crystal & space group & system & method & remark & result & experimental value \\
\hline
CaSrHf2O6 & Pmm2 & - & MACE-MPA-0 (machine-learned potential) & - & bulk modulus 138 GPa & - \\
Al3Ta3N8 & Pm & - & GGA-PBEsol & - & calculated smallest direct gap 1.970 eV & - \\
ReSSe & - & nanosheet & PW91 & doubtful & work function 4.34 eV & - \\
BP & R-3m, no. 166 & - & RPBE+D3 & - & volume 11.8 Å³ per atom & BP (F-43m): volume 11.68 Å³/atom (diffraction) \\
MnFeCoAl & F-43m, no. 216 & - & GGA-PBEsol & - & calculated band gap 0.00 eV & - \\
TiTa & Cmmm, no. 65 & under uniaxial strain of -2.4% in the [100] direction, other dimensions fixed & PET-OMAD-S (machine-learned potential) & without LO-TO splitting & highest zone-center phonon frequency 184 cm⁻¹ & - \\
graphite (C) & P63/mmc, no. 194 & biaxial ε_∥ = +1%, (0001) plane & r2SCAN+rVV10 & - & strain normal to the (0001) plane 0.239 % & - \\
ordered K2Zn0.5Hg0.5Cl4 & Pm, no. 6 & - & r2SCAN+rVV10 & doubtful: it includes the strain energy of another functional's geometry & formation energy -1.78 eV per atom & - \\
SnSSe & Imm2, no. 44 & - & PBE+D3(BJ) & - & density of states within about 0.4 eV of the Fermi level 0.391 states/eV per atom & - \\
MoSnS2Se2 & - & sheet & DFT-LDA & - & formation energy -0.38 eV per atom & - \\
ordered W0.5Mo0.5N & P-3m1, no. 164 & +3.6% biaxial strain in (0001), no Poisson relaxation & GGA-PBE & - & density of states within about 0.2 eV of the Fermi level 0.470 states/eV per atom; mean Fermi velocity 6.832 10⁵ m/s & - \\
Pb2TiSnO6 & P4/mmm, no. 123 & - & WC & doubtful: it includes the strain energy of another functional's geometry & formation energy -1.88 eV per atom & - \\
ordered Sn0.5Ge1.5Pb & I-4m2, no. 119 & +1.5% biaxial strain in (001), no Poisson relaxation & r2SCAN+D3(BJ) & - & density of states within about 0.2 eV of the Fermi level 0.137 states/eV per atom & - \\
Cd4CI4 & I4/mmm, no. 139 & - & r²SCAN & doubtful & density of states within about 0.2 eV of the Fermi level 0.070 states/eV per atom & - \\
Cd5MgS5Se & P31m, no. 157 & - & PBEsol+D3(BJ) & doubtful: it includes the strain energy of another functional's geometry & formation energy -0.76 eV per atom & - \\
In2AlPAs2 & I-4m2, no. 119 & - & GGA-PBE & without LO-TO splitting & highest zone-center phonon frequency 345 cm⁻¹ & - \\
PdCu5Sn2 & Pm & +1% uniaxial strain along [100] & AM05 & - & calculated band gap 0.00 eV & - \\
LiNbO3 & P4mm, no. 99 & - & GW (G₀W₀@PBE) & - & calculated smallest direct gap 4.209 eV & LiNbO3 (R3c): smallest direct gap 3.8 eV (single crystal, optical absorption) \\
Ba2TiVS6 & P-3m1 & +2% biaxial strain in the (0001) plane, other dimensions held & GGA-PBEsol & - & largest spin moment on one atom 0.261 μB & - \\
Cd2AsBr & P3m1, no. 156 & - & PBEsol+D3(BJ) & doubtful: the cell is unstable against strain in DFT & elastic constant C11 52.02 GPa; elastic constant C12 65.11 GPa; elastic constant C13 15.20 GPa; elastic constant C33 36.30 GPa; elastic constant C44 3.33 GPa & - \\
BaPbSn2O6 & P4/mmm & - & vdW-DF-cx & - & mean electron effective mass 0.22 electron masses & - \\
Al2GaP2As & Imm2, no. 44 & - & HSE06@PBE & - & calculated band gap 2.16 eV & - \\
Ti3PdSi4 & Pmmm, no. 47 & at 16 GPa & GGA-PBE & - & density 5.682 g/cm³; mean distance to the nearest neighbour 2.580 Å; mean distance from the Pd site to its 12 nearest neighbours 2.652 Å & - \\
CoCu & P3m1, no. 156 & biaxial ε_∥ = -0.5%, (0001) plane & GGA-PBE & - & lattice constant a 2.498 Å; lattice constant c 16.91 Å; density 8.902 g/cm³; mean distance to the nearest neighbour 2.480 Å; shortest distance from Cu to its first shell of neighbours 2.498 Å; longest distance from Cu to its first shell of neighbours 2.592 Å & - \\